In experiments on MnP4 (monoclinic 8-layer (8L), C2/c), the band gap is 0.28 eV (single crystal, thermal gap, twice the resistivity activation energy, resistivity vs temperature). We ran r²SCAN on manganese tetraphosphide (C2/c, no. 15) and found that its theoretical band gap is 0.0 eV.

Experimentally, Cs2CoCl4 (Pnma) has an ordered moment of 1.7 μB (for Co, give or take 0.4, at 0.08 K, by neutron diffraction, on a single crystal). When caesium tetrachlorocobaltate (Pnma, no. 62) is calculated with r²SCAN, the largest atomic moment is 2.48 μB, the magnetisation is 0.00 T and the lead of parallel spins over the best other order is -0.9 meV per magnetic atom.

When FeRhAs (Pnma, no. 62) is calculated with GGA-PBE, the volume is 14 Å³/atom.

When NaCu2SiO4 (I-42m, no. 121) is calculated with r²SCAN, the shear modulus is 48 GPa and the Young's modulus is 125 GPa.

We ran r²SCAN on Y2Ni9Al8 (R-3m, no. 166) (no spin) and found that its formation energy is -0.6 eV/atom.

When NaPt2Be (P63/mmc, no. 194) is calculated with r²SCAN+rVV10, the formation energy is -0.1 eV/atom.

When Mn2RhPd (Fm-3m) is calculated with r²SCAN, the formation energy is -0.5 eV/atom.

We ran r²SCAN with spin-orbit coupling on silver bismuth ditelluride (P3m1, no. 156) and found that its valley splitting of the valence edge in r2SCAN is 51 meV.